First-principles data

Calculations on chromium vanadate [Cmmm, #65] with r²SCAN yield a cell volume per atom of 9.6 Å^3/atom. Measurements on CrVO4 (Cmcm) find a volume of 11.38 Å³/atom (diffraction).
With r²SCAN, we obtain for the Hf-Co compound HfCo3 [Pm-3m, #221] a largest atom-resolved magnetic moment of 1.21 μB, a magnetisation μ0M of 0.64 T, an abs((N_↑ − N_↓)/(N_↑ + N_↓)) at EF of 94 % and a lowest energy among non-FM spin configurations, referenced to FM of 60 meV per magnetic atom. Experiment gives HfCo3 (C15, Fd-3m) a saturation moment per atom of 0.09 μB.
Calculations on LaFe2AsF4 [C2, #5] with r2SCAN+U yield a net magnetization of 0.00 μ_B/atom.
With r²SCAN, we obtain for Ba2P7Br [P2_1/m, #11] a calculated Eg^dir of 2.16 eV.